| Formula | Space group | System | Theory | Remark | Result | measured |
|---|---|---|---|---|---|---|
| LiBGeO$_4$ | I-4 | -0.5% biaxial strain in the (110) plane | GW (G₀W₀@PBE) | - | calculated smallest direct gap 7.802 eV | - |
| CdHg$_2$ZnTe$_4$ | I-4 | -1.6% biaxial strain in the (001) plane | CAM-B3LYP | - | calculated smallest direct gap 2.952 eV | - |
| Tl2O | R-3m | - | HSE06+D3(BJ) | - | calculated smallest direct gap 1.199 eV | - |
| Rb$_2$Pb$_3$Te$_5$ | C2/m | - | HISS | - | calculated smallest direct gap 0.432 eV; directionally averaged hole effective mass (harmonic mean) 0.733 mₑ | - |
| MgCdZn$_2$S$_4$ | R3m | -0.75% biaxial strain in the (0001) plane | HSE06 hybrid DFT | - | calculated smallest direct gap 2.787 eV | - |
| Te2Se | P63mc | started as Cmc21 | DFT-LDA | - | calculated smallest direct gap 0.326 eV | - |
| Be$_2$Zn$_3$S$_5$ | R3m | on the lattice of Be2Zn3Se5 | GGA-PBEsol | - | calculated smallest direct gap 2.034 eV | - |
| Mg$_3$STe$_2$ | Imm2 | - | evGW@r²SCAN | - | calculated smallest direct gap 4.067 eV | - |
| Cd$_2$Hg$_3$ZnTe$_6$ | Cm | at 4 GPa | AK13 | - | calculated smallest direct gap 0.892 eV | - |
| LiCoC$_4$O$_4$ | P-43m | at 2 GPa | DD-RSH-CAM | - | calculated smallest direct gap 7.493 eV | - |
| CsKZn$_2$As$_2$ | P-3m1 | - | B1WC | - | calculated smallest direct gap 1.286 eV | - |
| KLiTlAs | R3m | - | HSE06 hybrid DFT | - | calculated smallest direct gap 1.240 eV; directionally averaged hole effective mass (harmonic mean) 0.501 mₑ | - |
| CsGaSe$_3$ | Cc | +1.5% shear strain between [100] and [010] | HSE06 hybrid DFT | - | calculated smallest direct gap 2.902 eV; E$_{strained}$ − E$_{unstrained}$ 0.165 meV atom⁻¹; shear stress 0.098 GPa | unstrained CsGaSe3 (monoclinic, one-dimensional chains with diselenide units, P21/c): band gap 2.17 eV (powder, UV/vis diffuse reflectance) |
| CdInGaGeN$_4$ | I-4 | -3% uniaxial strain along [100] | HSE06 hybrid DFT | - | calculated smallest direct gap 1.865 eV; directionally averaged hole effective mass (harmonic mean) 0.368 mₑ; E$_{strained}$ − E$_{unstrained}$ 5.109 meV atom⁻¹; uniaxial stress (+ tensile, − compressive) -3.982 GPa | - |
| MgZn$_7$S$_8$ | I-42m | - | HSE06 hybrid DFT | - | calculated smallest direct gap 3.501 eV | - |
| Bi$_3$S$_3$O$_2$ | I4/mmm | at 4 GPa | GW (G₀W₀@HSE06) | - | calculated smallest direct gap 0.806 eV | - |
| C6H8Te4 | P1 | at 4 GPa | rVV10 | - | calculated smallest direct gap 0.458 eV | - |
| Cu$_3$AuS$_2$ | R32 | +4.5% uniaxial strain along [0001] | N12-SX | - | calculated smallest direct gap 2.184 eV | - |
| Ar | P6$_3$/mmc | at 8 GPa | rVV10 | - | calculated smallest direct gap 9.269 eV | Ar (Fm-3m) at ambient pressure: band gap 14.2 eV (exciton series limit in absorption and reflection) |
| LaLuO$_3$ | R-3c | - | GGA-PBEsol | - | calculated smallest direct gap 3.822 eV | LaLuO3 (Pnma): optical gap 5.6 eV (at an unstated temperature, on a single crystal) |
| GaIn$_3$AlN$_5$ | R3m | on the lattice of ScIn3AlN5 | HSE06 hybrid DFT | - | calculated smallest direct gap 1.031 eV | - |
| ZnCdTe$_2$ | P-4m2 | - | HSE06 hybrid DFT | - | calculated smallest direct gap 1.761 eV | - |
| LiHTe | Pmc2$_1$ | +2.25% biaxial strain in the (100) plane, other dimensions held | HSE06@PBE | - | calculated smallest direct gap 2.833 eV | - |
| Ba$_2$Sr$_2$PbGeS$_8$ | Pm | - | ωB97X | - | calculated smallest direct gap 7.132 eV | - |
| C$_7$H$_8$O$_2$S | P-1 | - | DD-r²SCANH+SOC | - | calculated smallest direct gap 5.389 eV | - |
| MgCd$_2$Zn$_3$Te$_6$ | Cm | -1.5% biaxial strain in the (010) plane | HSE06 hybrid DFT | - | calculated smallest direct gap 1.865 eV | - |
| CsPbCoH$_6$ | Cm | - | r²SCANh | - | calculated smallest direct gap 2.854 eV | - |
| C$_6$F$_8$O$_4$ | P-1 | at 3 GPa | PBEsol+D3 | - | calculated smallest direct gap 2.898 eV | - |
| PbBi$_2$S$_4$ | R-3m | -2% biaxial strain in the (0001) plane | HSE06 hybrid DFT | - | calculated smallest direct gap 1.406 eV | - |
| C$_6$Al$_2$Cl$_{10}$N$_2$S$_4$ | P-1 | at 6 GPa | r²SCAN+D3(BJ) | doubtful: the cell isn't fully relaxed | calculated smallest direct gap 1.025 eV | - |
| Zr$_3$TiS$_8$ | Cmmm | - | PBE0 | - | calculated smallest direct gap 1.719 eV | - |
| In$_3$GaN$_4$ | R-3m | - | SCAN0 | - | calculated smallest direct gap 2.451 eV | - |